| Crystal | Symmetry | System | Functional | Result | expt. |
|---|---|---|---|---|---|
| TiSiO4 | Cmmm | Nb substituting for Ti, 1 in 4 | LDA | lattice parameter along the a axis 6.263 Å; b lattice parameter 6.277 Å; cell length c 2.771 Å; doped-site bond distance d_avg, averaged over the 6 nearest neighbours 1.965 Å; volume change per atom 1.736 % | - |
| zinc-blende AlP | F-43m | - | GGA-PBE | lattice parameter along the a axis 5.513 Å | a = 5.46 Å (300 K) |
| SnSi2 | P3m1, trigonal | Al_Si (site 6 of 8), substitution level 1/32 | GGA-PBEsol | lattice parameter along the a axis 4.086 Å; cell length c 20.39 Å; doped-site bond distance d_avg, averaged over the 4 nearest neighbours 2.480 Å; volume change per atom 0.342 % | - |
| InSe | - | Zn_In in a sheet, substitution level 1/24 | r²SCAN | lattice parameter along the a axis 4.037 Å; thickness t measured between outermost atomic centres 5.364 Å; doped-site bond distance d_avg, averaged over the 4 nearest neighbours 2.530 Å; per-atom area change ΔA/A0 0.089 % | - |
| ordered WS0.5Te1.5 | P3m1, trigonal | Cl_S, substitution level 1/4 | rev-vdW-DF2 | lattice parameter along the a axis 3.444 Å; cell length c 13.68 Å; doped-site bond distance d_avg, averaged over the 3 nearest neighbours 2.560 Å; volume change per atom 0.369 % | - |
| Sb2SSeTe | P-1, triclinic | Br_S, substitution level 1/6 | GGA-PBEsol | lattice parameter along the a axis 4.095 Å; b lattice parameter 7.032 Å; cell length c 10.16 Å; doped-site bond distance d_avg, averaged over the 3 nearest neighbours 3.013 Å; volume change per atom 1.054 % | - |
| ZrTi2PdSi4 | Pm | - | GGA-PBE | lattice parameter along the a axis 5.088 Å; b lattice parameter 3.722 Å; cell length c 6.656 Å | - |
| YLuAsBi | R3m, rhombohedral | S_Bi, 14.3% S-doped | GGA-PBE | lattice parameter along the a axis 4.201 Å; cell length c 20.84 Å; doped-site bond distance d_avg, averaged over the 6 nearest neighbours 2.961 Å; volume change per atom -2.410 % | - |
| Si2CGe | P3m1, trigonal | B_C (site 2 of 2), substitution level 1/8 | r²SCAN | lattice parameter along the a axis 3.467 Å; cell length c 11.79 Å; doped-site bond distance d_avg, averaged over the 4 nearest neighbours 2.055 Å; volume change per atom 0.483 % | - |
| InScYN3 | C2/m, monoclinic | Cd_In (site 2 of 2), 25% Cd-doped | r²SCAN | lattice parameter along the a axis 10.44 Å; b lattice parameter 4.719 Å; cell length c 6.715 Å; doped-site bond distance d_avg, averaged over the 6 nearest neighbours 2.485 Å; volume change per atom 0.556 % | - |
| InHg | R-3m, rhombohedral | Zn_In, 6.25% Zn-doped | GGA-PBE | lattice parameter along the a axis 3.613 Å; cell length c 14.31 Å; doped-site bond distance d_avg, averaged over the 6 nearest neighbours 3.040 Å; volume change per atom -1.354 % | - |
| ordered Zr0.5Ti0.5O2 | Pmc21, orthorhombic | - | GGA-PBEsol | lattice parameter along the a axis 3.853 Å; b lattice parameter 9.356 Å; cell length c 6.126 Å; volumetric mass density 3.054 g/cm^3; average distance from each atom to its closest neighbor 1.893 Å; mean Zr–neighbor distance (5 nearest neighbors) 2.023 Å | Zr0.5Ti0.5O2 (orthorhombic, Pbcn): density = 5.15 g/cm³ (theoretical density from unit cell) |
| thortveitite-type Sc2Si2O7 | - | - | GGA-PBEsol | lattice parameter along the a axis 6.479 Å; b lattice parameter 8.488 Å; cell length c 4.695 Å; volumetric mass density 3.402 g/cm^3; average distance from each atom to its closest neighbor 1.713 Å; angle between the a and c axes of the conventional cell 102.7 degrees | a = 6.503, b = 8.498, c = 4.682 Å (structure refinement, on the paper's own axes), density = 3.3 g/cm³ (thortveitite) |
| HgCdS2 | P63mc | Te substituting for S (next to 3 Cd and 1 Hg), 1 in 16 | GGA-PBEsol | lattice parameter along the a axis 4.176 Å; cell length c 13.61 Å; doped-site bond distance d_avg, averaged over the 4 nearest neighbours 2.743 Å; volume change per atom 2.119 % | - |
| ordered Zr0.5Ti0.5N | Cmmm, orthorhombic | - | r²SCAN | lattice parameter along the a axis 8.878 Å; b lattice parameter 12.52 Å; cell length c 3.128 Å | - |
| Zn2CaSb2 | P-3m1, trigonal | - | GGA-PBE | lattice parameter along the a axis 4.491 Å; cell length c 7.475 Å; volumetric mass density 5.270 g/cm^3; average distance from each atom to its closest neighbor 2.821 Å; shortest interatomic distance d_min 2.719 Å | a = 4.434, c = 7.449 Å (trigonal CaAl2Si2 type, 173 K, single crystal x-ray diffraction) |
| In4AlP3Sb2 | Cm | - | GGA-PBEsol | lattice parameter along the a axis 22.33 Å; b lattice parameter 4.263 Å; cell length c 6.002 Å; volumetric mass density 4.962 g/cm^3; average distance from each atom to its closest neighbor 2.537 Å; angle between the a and c axes of the conventional cell 105.4 degrees | - |
| PbZrBa2O6 | P4/mmm, tetragonal | In_Zr, substitution level 1/4 | GGA-PBE | lattice parameter along the a axis 6.061 Å; cell length c 4.301 Å; doped-site bond distance d_avg, averaged over the 6 nearest neighbours 2.169 Å; volume change per atom 0.886 % | - |
| RbGeCl3 | P21/m | - | GGA-PBEsol | lattice parameter along the a axis 5.691 Å; b lattice parameter 6.946 Å; cell length c 7.840 Å; volumetric mass density 2.952 g/cm^3; average distance from each atom to its closest neighbor 2.529 Å; angle between the a and c axes of the conventional cell 106.2 degrees | a = 7.988, b = 6.941, c = 5.8 Å (diffraction, on the paper's own axes) |
| L10 CoPt | P4/mmm | - | GGA-PBEsol | lattice parameter along the a axis 2.657 Å; cell length c 3.678 Å; volumetric mass density 16.24 g/cm^3; average distance from each atom to its closest neighbor 2.629 Å; shortest interatomic distance d_min 2.629 Å | a = 2.691, c = 3.684 Å (diffraction); CoPt (phase not stated): density = 15.74 g/cm³ (annealed, partially ordered) |
| ordered Mg0.5Zn0.5O | P3m1, trigonal | Ga_Zn (site 3 of 3), 11.1% Ga-doped | LDA | lattice parameter along the a axis 3.231 Å; cell length c 15.35 Å; doped-site bond distance d_avg, averaged over the 4 nearest neighbours 1.878 Å; volume change per atom 0.832 % | - |
| ordered Si0.5Ge0.5 | P3m1, trigonal | - | GGA-PBE | lattice parameter along the a axis 3.952 Å; cell length c 12.94 Å | - |
| Al2GaInO6 | Cm, monoclinic | - | GGA-PBE | lattice parameter along the a axis 12.49 Å; b lattice parameter 3.095 Å; cell length c 5.948 Å; volumetric mass density 4.964 g/cm^3; average distance from each atom to its closest neighbor 1.866 Å; angle between the a and c axes of the conventional cell 103.2 degrees | - |
| NaTl | Pm-3m | - | GGA-PBE | lattice parameter along the a axis 3.847 Å; volumetric mass density 6.633 g/cm^3; average distance from each atom to its closest neighbor 3.331 Å; shortest interatomic distance d_min 3.331 Å | - |
| Cu3AsSe4 | I-42m, tetragonal | - | GGA-PBE | lattice parameter along the a axis 5.638 Å; cell length c 11.19 Å | a = 5.57, c = 10.957 Å (298 K) |
| WMo3S8 | P-6m2 | Bi substituting for S (site 1 of 4), 1 in 24 | rVV10 | lattice parameter along the a axis 3.220 Å; cell length c 25.35 Å; doped-site bond distance d_avg, averaged over the 3 nearest neighbours 2.948 Å; volume change per atom 2.292 % | - |
| GeHfO4 | P21/m | - | GGA-PBEsol | lattice parameter along the a axis 6.121 Å; b lattice parameter 3.891 Å; cell length c 8.911 Å; volumetric mass density 4.931 g/cm^3; average distance from each atom to its closest neighbor 1.829 Å; angle between the a and c axes of the conventional cell 90.29 degrees | - |
| Mg4SnSiO8 | F-43m | P substituting for O (next to 1 Si), 12.5% P | r²SCAN | lattice parameter along the a axis 8.674 Å; mean nearest-neighbor distance dNN of the dopant site 2.112 Å; volume change per atom 12.10 % | - |
| BiSnCu2 | P-6m2, hexagonal | As_Sn, substitution level 1/8 | GGA-PBE | lattice parameter along the a axis 4.302 Å; cell length c 5.143 Å; doped-site bond distance d_avg, averaged over the 6 nearest neighbours 2.677 Å; volume change per atom -1.016 % | - |
| ordered Hg0.5Zn0.5Se | P3m1, trigonal | - | GGA-PBEsol | lattice parameter along the a axis 4.145 Å; cell length c 6.876 Å; volumetric mass density 6.880 g/cm^3; average distance from each atom to its closest neighbor 2.503 Å; shortest interatomic distance d_min 2.442 Å | - |
| HInO2 | Pmn21, orthorhombic | - | GGA-PBE | lattice parameter along the a axis 3.337 Å; b lattice parameter 4.643 Å; cell length c 5.373 Å | a = 3.27, b = 4.56, c = 5.26 Å (diffraction, on the paper's own axes) |
| LiAsF6 | R-3, rhombohedral | Sn_As, substitution level 1/4 | r²SCAN | lattice parameter along the a axis 4.910 Å; cell length c 13.38 Å; doped-site bond distance d_avg, averaged over the 6 nearest neighbours 1.972 Å; volume change per atom 3.727 % | - |